ScInSi2O7 (space group C2, monoclinic), uniaxial [010] strain of +3%, laterally clamped
functional: DFT-LDA
energy relative to the unstrained cell: 6.971 meV/atom
uniaxial stress, positive in tension: 6.402 GPa

Ta2W2CN3 (space group P3m1, trigonal)
functional: PW91
density of states within about 0.2 eV of the Fermi level: 0.248 states/eV per atom

Li4Zn2SiGeO8 (space group Pm, monoclinic)
functional: DFT (PBEsol)
mean electron effective mass: 0.42 m_e

La2TeO6 (space group R-3)
functional: GW (G0W0@PBEsol)
calculated smallest direct gap: 6.194 eV
lab value: La2TeO6 (P212121): band gap 4.3 eV (powder, diffuse reflectance)